RaNiMn2O6 [P-31m] | r²SCAN | calculated density 5.96 g/cc | energy above the convex hull of competing phases 15 meV/atom | E_coh 5.10 eV/atom
ScVB4 [P6/mmm] | r²SCAN | cell volume per atom 9 Å^3/atom
KB2H7 [C2] | GGA-PBE | calculated density 0.94 g/cc | energy above the convex hull of competing phases 44 meV/atom | E_coh 3.17 eV/atom
SrPbTi2O6 [R3m] | r²SCAN | formation energy per atom -3.0 eV/atom
TiBe12 [I4/mmm] | r²SCAN+rVV10 | cell volume per atom 9 Å^3/atom
V2Fe4AlSi [R-3m], spin polarization neglected | r²SCAN | G 117 GPa | Young modulus 306 GPa
YCoAl2 [Cmcm] | r²SCAN | G 52 GPa | Young modulus 131 GPa
Pb3Tc4O12 [P4/mmm] | r²SCAN | largest local moment 1.29 Bohr magnetons | spontaneous magnetization 0.00 T | magnitude of the spin polarisation of the Fermi-level density of states 0.0 % | lowest energy among non-FM spin configurations, referenced to FM -197 meV per magnetic atom
NHS2F6 [P1] | rev-vdW-DF2 | formation energy per atom -1.3 eV/atom
LuNbO4 [I41/amd] | r²SCAN | G 35 GPa | Young modulus 98 GPa
caesium manganese bromide (CsMnBr3) [Pm-3m] | r²SCAN+U | net magnetic moment μ 0.0 Bohr magnetons per atom
Ba3ZnN [C2/m] | r²SCAN+rVV10 | calculated density 4.75 g/cc | energy above the convex hull of competing phases 34 meV/atom | E_coh 3.05 eV/atom | density of states at the Fermi energy 0.34 per eV per atom
TiNbSn [P6_3/mmc] | r²SCAN | calculated density 7.81 g/cc | E_coh 5.11 eV/atom | density of states at the Fermi energy 0.85 per eV per atom
trivanadium heptaoxide (V3O7) [P2_1/m] | r²SCAN+rVV10 | cell volume per atom 12 Å^3/atom
PbBeSiO4 [P6_3] | GGA-PBE | net magnetic moment μ 0.0 Bohr magnetons per atom
CrPt4AuZn4 [P4mm] | GGA-PBE | net magnetic moment μ 0.0 Bohr magnetons per atom
NaBSe2 [C2/m] | r²SCAN | bulk modulus 11 GPa
Cs2Ni3Tl2In5 [P6/mmm], spin polarization neglected | r²SCAN | calculated density 6.29 g/cc | E_coh 2.81 eV/atom | density of states at the Fermi energy 0.48 per eV per atom
CoCuGa3 [P4mm] | r²SCAN | largest local moment 0.70 Bohr magnetons | spontaneous magnetization 0.00 T | magnitude of the spin polarisation of the Fermi-level density of states 0.0 % | lowest energy among non-FM spin configurations, referenced to FM -2 meV per magnetic atom
Hf2OS [P6_3/mmc] | GGA-PBE | calculated density 11.65 g/cc | energy above the convex hull of competing phases 411 meV/atom | E_coh 6.40 eV/atom | density of states at the Fermi energy 0.36 per eV per atom
LaCoRu2B2 [Cmmm] | r²SCAN | formation energy per atom -0.4 eV/atom
NaAuS4O14 [P2_1/c] | r²SCAN | calculated density 3.22 g/cc | energy above the convex hull of competing phases -23 meV/atom | E_coh 4.05 eV/atom
Mg2MnO3 [I4/mmm] | r²SCAN | cell volume per atom 10 Å^3/atom
PuCm2O5 [R-3m] | r²SCAN | bulk modulus 156 GPa
titanyl fluoride (TiOF2) [R-3] | r²SCAN | cell volume per atom 17 Å^3/atom
carbon dioxide (CO2) [P-3m1] | r²SCAN+D4 | cell volume per atom 21 Å^3/atom [lab value: CO2 (Pa-3): volume = 14.82 Å³/atom (150 K, diffraction)]
LiTaMoO6 [P21212], gap: HSE06, wavelength: 589, thickness: 500 | r²SCAN+rVV10 | calculated Kane energy EP of the lowest direct interband transition 0.32 eV
LaGe2 [P-3m1] | GGA-PBE | net magnetic moment μ 0.0 Bohr magnetons per atom
LiLuW2O8 [P2/c] | HSE | calculated band gap 5.1 eV
NaLi5F6 [C2/m] | HSE | cell volume per atom 9 Å^3/atom
YMn2As2 [P-3m1] | r²SCAN | cell volume per atom 20 Å^3/atom
mercury thioindate (HgIn2S4) [P-42c] | HSE | calculated smallest valence-to-conduction band separation at the same k-point 2.08 eV [lab value: HgIn2S4 (Fd-3m): smallest direct gap = 1.75 eV (optical reflection)]